Computed values

Q: What does PET-OMat-S (machine-learned potential) give for CaRu2GeAs in I4mm (+1% biaxial strain in the (100) plane, other dimensions held) (remark: without LO-TO splitting)?
A: The highest-frequency Γ mode without LO–TO splitting is 271 cm-1.

Task: estimate the r²SCAN result for Ca2Au2PSb in P3m1 (at 4 GPa) (remark: without LO-TO splitting).
Answer: highest-frequency Γ mode without LO–TO splitting 229 cm-1

Q: What does MACE-MPA-0 (machine-learned potential) give for Hf2NbV5S12 in P1 (+1.2% biaxial strain in the (001) plane) (remark: without LO-TO splitting)?
A: The highest-frequency Γ mode without LO–TO splitting is 386 cm-1.

Task: estimate the HSE06 result for the zinc yttrium nitride ZnY₃N in Pmmm (remark: without LO-TO splitting).
Answer: highest-frequency Γ mode without LO–TO splitting 421 cm-1

Q: What does r²SCAN give for BiSbO₄ (bismuth antimonate) in I4₁/a (remark: without LO-TO splitting)?
A: The highest-frequency Γ mode without LO–TO splitting is 715 cm-1.
As measured, BiSbO4 (C2/c) has a highest zone-centre phonon of 783 cm⁻¹ (powder, Raman).

Task: estimate the PBEsol result for NaYAs₂O₇ in C2 (remark: without LO-TO splitting).
Answer: highest-frequency Γ mode without LO–TO splitting 884 cm-1

Task: estimate the LDA result for RbAu in Fm-3m (remark: without LO-TO splitting).
Answer: highest-frequency Γ mode without LO–TO splitting 79 cm-1

Q: What does rVV10 give for TeCl3 in Cm (at 6 GPa) (remark: without LO-TO splitting)?
A: The highest-frequency Γ mode without LO–TO splitting is 314 cm-1.

Task: estimate the PBEsol result for Rb2CsKAg4S4 in C2/m (remark: without LO-TO splitting).
Answer: highest-frequency Γ mode without LO–TO splitting 281 cm-1

Task: estimate the PET-OMat-S (machine-learned potential) result for MgPtNiZn in I-4m2 (remark: without LO-TO splitting).
Answer: highest-frequency Γ mode without LO–TO splitting 306 cm-1

Task: estimate the PET-OMat-S (machine-learned potential) result for the Zr-Pt-Co-Zn compound ZrPtCoZn in I4̄m2 (remark: without LO-TO splitting).
Answer: highest-frequency Γ mode without LO–TO splitting 199 cm-1

Task: estimate the PET-MAD-S 1.6 (machine-learned potential) result for Cd2SnGeN4 in I-4 (remark: without LO-TO splitting).
Answer: highest-frequency Γ mode without LO–TO splitting 720 cm-1